Computed values

1. Ge<sub>2</sub>SiN<sub>4</sub> (space group Pm), strained +3.6% in shear between [001] and [010]: GGA-PBEsol energy relative to the unstrained cell 3.397 meV/atom, shear stress 2.574 GPa
2. Ge<sub>3</sub>HfO<sub>8</sub> (space group Immm): GGA-PBE electron effective mass 0.24 electron masses
3. NaTiSSe (space group Pmm2), biaxially strained by +2% in the (001) plane: HSE largest spin moment on one atom 0.965 μB
4. Al<sub>8</sub>As<sub>7</sub>Bi (space group Pmm2): GGA-PBEsol bulk modulus 68 GPa
5. Na<sub>2</sub>TaNbO<sub>6</sub> (space group R3): TPSS electron effective mass 0.73 electron masses
6. rock salt cesium fluoride: r²SCAN hole mass (harmonic mean over directions) 1.964 m_e
7. CoNi2RhAl4 (space group Fmm2): GGA-PBE calculated band gap 0.00 eV
8. In<sub>2</sub>BSb<sub>3</sub> (space group P-3m1), biaxially strained by +1% in the (11-20) plane: r²SCAN density of states within about 0.2 eV of the Fermi level 0.419 states/eV per atom, mean in-plane stress, positive in tension 0.731 GPa
9. Ru<sub>2</sub>GeSi (space group P2<sub>1</sub>), biaxially strained by +0.5% in the (001) plane: PET-OMat-S (machine-learned potential) (remark: without LO-TO splitting) highest zone-center phonon 408 cm⁻¹
10. CoNiZnSn (space group P4mm): DFT-LDA magnetic moment 0.14 μB per atom
11. WMoSeTe<sub>3</sub> (space group P3m1), biaxially strained by -1% in the (0001) plane: HSE06@PBE calculated smallest direct gap 1.380 eV
12. InAlP2 (space group P-4m2): HSE calculated band gap 2.34 eV; vs experimental value: Al0.5In0.5P (alloy, F-43m): smallest direct gap = 2.61 eV (film, 6e+17 carriers per cm³, p-type cladding layer in laser structure, photoreflectance)
13. villiaumite (sodium fluoride), +1% [110] uniaxial strain: vdW-DF-cx (remark: without LO-TO splitting) highest zone-center phonon 242 cm⁻¹; vs experimental value: unstrained NaF (Fm-3m): highest zone-centre phonon = 250.5 cm⁻¹
14. PbCdSSe (space group R3m), biaxially strained by +3% in the (0001) plane: rev-vdW-DF2 volume 25.7 Å³ per atom
15. Al<sub>2</sub>PAs (space group P-4m2): HSE calculated band gap 1.92 eV
16. Pb<sub>4</sub>SnSe<sub>5</sub> (space group I4/mmm), biaxially strained by +0.8% in the (001) plane: SevenNet-0 (machine-learned potential) volume 30.1 Å³ per atom